Computed values

Q: What does r²SCAN+D3(BJ)-ATM+SOC give for Au3Zn in Cmmm, #65 (lattice fixed to that of Au3Ag) (remark: doubtful)?
A: The average v_F is 10.48 10⁵ m/s.

Task: estimate the r²SCAN result for Ti3WAl2 in P4/mmm, #123.
Answer: ρλ along the c-axis 43.02 10⁻¹⁶ Ω m²

Q: What does HSE give for Mg2ZnCdS4 in I-4, #82 (remark: doubtful: it includes the strain energy of another functional's geometry)?
A: The MgZnS2–MgCdS2 mixing energy (I-42d endmembers as reference) is 3.699 meV per atom.

Q: What does B3LYP give for LiGaS2 in P-4m2?
A: The calculated smallest valence-to-conduction band gap at the same k-point is 3.734 eV.
In experiments on LiGaS2 (orthorhombic Pna21), the band gap is 4.15 eV (single crystal, optical absorption).

Q: What does GGA-PBEsol give for Na2AcYTe2S2 in P2/m, #10 (remark: doubtful)?
A: The hole conductivity effective mass (directional harmonic mean) is 0.518 m₀.

Q: What does r²SCAN give for Ag2TeI4 in I4/m, #87 (remark: without LO-TO splitting)?
A: The top zone-centre optical mode is 134 cm⁻¹.

Task: estimate the DFT-LDA result for Cd2OTe in I-42d (-1.5% biaxial strain in the (001) plane).
Answer: mean density of states in a window of roughly ±0.2 eV centred on E_F 0.125 states/eV per atom

Task: estimate the HSE result for LaWN3 in P2_1/m, #11.
Answer: calculated band gap E_g 2.63 eV
Experimentally, LaWN3 (R3c) has a band gap of 1.2 eV (powder).

Q: What does PET-OMat-S (machine-learned potential) give for Rb2Na2STe in P4mm, #99 (remark: without LO-TO splitting)?
A: The top zone-centre optical mode is 194 cm⁻¹.

Q: What does GGA-PBEsol give for Ir7In in Fm-3m, #225?
A: The wavenumber of the lowest-lying optical phonon at the Brillouin zone centre (negative if imaginary) is 83.45 cm⁻¹, the electron-phonon interaction constant lambda is 0.369 and the mean free path l_e of conduction electrons at 300 K is 7.931 nm.

Task: estimate the BEEF-vdW result for Rb2Pb2S3 in C2/m.
Answer: average electron effective mass 0.79 m₀

Task: estimate the HSE result for PtNi3 in R-3m.
Answer: mean density of states in a window of roughly ±0.4 eV centred on E_F 0.454 states/eV per atom, DOS spin polarization near E_F -63.39 % and maximum local spin moment 1.236 μ_B